First-principles data

Crystal, Symmetry, Method, Result, observed
rubidium lithium neptunium sulfide Rb2LiNpS4, #10, r²SCAN+rVV10, "sizes of spin moments (with spin-orbit coupling, Np) 2.17 μB; sizes of spin moments (with spin-orbit coupling, S) 0.10 μB", -
iron molybdenum oxide Fe2MoO4, #12, r²SCAN+U, bulk over shear modulus 3.20; longitudinal sound speed 6.78 km/s; transverse sound speed 3.18 km/s; mean sound speed 3.58 km/s; Debye temperature 473 K; minimum lattice thermal conductivity 1.4 W/(m K), -
Mn2Ir5GeB2, P4/mbm, r2SCAN, volume 12.8 Å³ per atom, -
Li2CaTa2O7, I4/mmm, r2SCAN, shear modulus 85.8 GPa; Young's modulus 209 GPa; Poisson ratio 0.22; density 6.27 g/cm³; hydrostatic bulk modulus 100 GPa; universal anisotropy index 1.4, -
MnH2Br6, C2/c, r²SCAN+U+rVV10, formation energy -0.42 eV per atom, -
intermetallic Ti2Ir5Pt, #55, r2SCAN, interband ε2 (0.5 eV) 68; interband ε2 (0.75 eV) 30; interband ε2 (1 eV) 34; interband ε2 (1.25 eV) 39; interband ε2 (1.5 eV) 26; interband ε2 (2 eV) 41, -
intermetallic BaSr3Pt2, #12, r²SCAN+rVV10, volume 39.4 Å³ per atom, -
Cu3Ti(PO4)4, #6, r2SCAN, electron mass (along b) 0.44 m_e; electron mass (along [101]) 4.2 m_e; electron mass (at 25° from a) 48 m_e, -
intermetallic CaMg4In5, #123, r2SCAN, interband ε2 (3 eV) 12; interband ε2 (5 eV) 1.4, -
K2Sn(SO4)2, #166, r²SCAN with spin–orbit coupling, valence spin splitting 0.00 meV; valence spin splitting coefficient α 0.00 eV Å; conduction spin splitting 0.00 meV; conduction spin splitting coefficient α 0.00 eV Å, -
W2MoTe2Se4, #156, r²SCAN with spin–orbit coupling, r2SCAN gap with the coupling 0.27 eV, -
Ag3Te2, P4mm, r²SCAN+rVV10, reflectance (450 nm) 35 %; reflectance (550 nm) 28 %; reflectance (633 nm) 20 %; reflectance (650 nm) 17 %, -
scandium aluminum boride ScAl2B28, #1, r2SCAN, gap slope with pressure -13.5 meV/GPa; calculated gap slope with log volume 2.62 eV; hydrostatic bulk modulus 193 GPa, -
Mn3Pd12As, P4/mmm, r2SCAN, magnetisation 0.73 T; spin polarisation at Fermi level -41 %, -
Ca2Al3O5(OH)3, #64, r2SCAN, elastic constant (C11) 180 GPa; elastic constant (C12) 69.9 GPa; elastic constant (C13) 67.3 GPa; elastic constant (C22) 137 GPa; elastic constant (C23) 63.2 GPa; elastic constant (C33) 137 GPa, -
cesium cerium iron oxide Cs2CeFe2O6, #166, r²SCAN+U, mean Bader basin volume (Cs) 33.0 Å³; mean Bader basin volume (Ce) 15.9 Å³; mean Bader basin volume (Fe) 13.1 Å³; mean Bader basin volume (O) 17.7 Å³, -
C18H15N5O, #2, r²SCAN+rVV10, mean Bader basin volume (C) 10.0 Å³; mean Bader basin volume (H) 5.4 Å³; mean Bader basin volume (O) 21.2 Å³; mean Bader basin volume (N) 15.6 Å³, -
Y4CO3, #13, r2SCAN, unscreened plasma energy of free electrons 4.95 eV; least unscreened plasma energy over polarisations 4.42 eV; lowest plasmon 2.30 eV; width of clear window above plasmon 0.09 eV; plasmonic quality −ε1/ε2 at 633 nm 3.2; sunlight absorbed by an opaque piece 34 %, -
Ca2NiOsO6, P21/c, HSE06, calculated least direct gap 1.03 eV, "band gap 0.33 eV (polycrystal, transport gap from activated four-probe dc conductivity)"
barium magnesium uranium oxide Ba4MgU3O12, #12, r²SCAN+U, electron mass (along a) 2.5 m_e; electron mass (along b) 2.6 m_e, -
silver indium sulfide AgInS2, #31, r²SCAN+rVV10, permittivity at 633 nm (ε1) 7.3; permittivity at 633 nm (ε2) 3.3, -
Sc7NCl12, #148, HSE06, calculated band gap 0.38 eV, -
chromium selenide CrSe3, #11, r²SCAN+rVV10 shifted to the HSE06 gap, calculated onset above band gap 0.80 eV; onset of direct absorption at 10 per μm 1.24 eV; direct absorption at 589 nm 17 per μm; efficiency of an ideal solar cell 0.5 μm thick by direct absorption 4.0 %, -
intermetallic Y3Pd8Zn, #160, r2SCAN, interband ε2 (3 eV) 11; interband ε2 (5 eV) 6.9, -